Computed values

PET-OMat-S (machine-learned potential) gives BiCu₂InNi₂ (P-6m2) a volume of 16 Å³/atom. hybrid DFT (HSE06) gives BaO₄SnSr (Cmc2₁) a volume of 16 Å³/atom. DFT-PBEsol gives Ag₃La₂Pt₃ (Amm2) ((001)-plane biaxial strain: +1.2%) a volume of 21 Å³/atom. AM05 predicts that face-centered cubic Rh ((110)-plane biaxial strain: +2%) has a volume of 14 Å³/atom. In the lab, unstrained Rh (Fm-3m) shows a volume of 13.75 Å³/atom (diffraction). r2SCAN+D3(BJ) predicts that C8H10BrNO (P-1) has a volume of 10 Å³/atom. As measured, it has a volume of 10.09 Å³/atom (295 K, diffraction). SevenNet-l3i5 (machine-learned potential) gives ordered NbSe₀.₅S₀.₅ (Pmm2) (Pmm2 ordered phase, 50% dissimilar pairs) a volume of 17 Å³/atom. PET-OMat-S (machine-learned potential) predicts that CuInSnTeSe3 (P1) has a volume of 29 Å³/atom. DFT-PBEsol predicts that KMgBiF6 (P312) (at 3 GPa) has a volume of 16 Å³/atom.